Simulation summary

When ScBiS$_{3}$ (R3c, #161) is calculated with HSE06, the calculated smallest direct gap is 2.486 eV.
We ran HSE06 on Pb$_{7}$Se$_{4}$Te$_{3}$ (R3m, #160) and found that its calculated smallest direct gap is 0.900 eV.
We ran LDA on Ca$_{6}$GeO$_{8}$ (Fm$\bar{3}$m, #225) and found that its calculated smallest direct gap is 2.623 eV.
When Ga$_{3}$P$_{2}$As (Imm2, #44) is calculated with TASK, the calculated smallest direct gap is 2.636 eV.
When K2AgIrH6 (P-3m1) is calculated with rev-vdW-DF2, the calculated smallest direct gap is 2.778 eV.
We ran revM06 on SnS2 (Pbca) (on the lattice of ZrS2) and found that its calculated smallest direct gap is 2.227 eV. Experimentally, unstrained SnS2 (P-3m1) has a smallest direct gap of 2.88 eV (optical measurement).
We ran r2SCAN0+SOC on Pb$_{4}$CdSTe$_{4}$ (R$\bar{3}$m, #166) (+2% uniaxial deformation along [1$\bar{1}$00]) and found that its calculated smallest direct gap is 1.080 eV, its strain energy per atom is -0.117 meV/atom and its longitudinal stress in uniaxial tension (+) or compression (−) is 0.211 GPa.
We ran LAK on Ga2Al3N5 (I4/mmm) (at 2 GPa) and found that its calculated smallest direct gap is 3.883 eV. Experiment gives Ga2Al3N5 (alloy, P63mc) a band gap of 5.0 eV (film, 10 K, band-edge photoluminescence peak).
We ran PBEsol0 on half-Heusler LiZnAs and found that its calculated smallest direct gap is 1.991 eV. In experiments on it, the band gap is 1.5 eV (direct).
We ran DD-r2SCANH on ZnAlBO4 (I-4) (at 8 GPa) and found that its calculated smallest direct gap is 8.631 eV.
When ordered Al$_{0.8}$Ga$_{0.2}$N (Immm, #71) is calculated with revPBE0+SOC, the calculated smallest direct gap is 5.668 eV.
We ran CAM-B3LYP on ordered Sn$_{0.25}$Si$_{0.75}$ (Pmmn, #59) and found that its calculated smallest direct gap is 3.715 eV.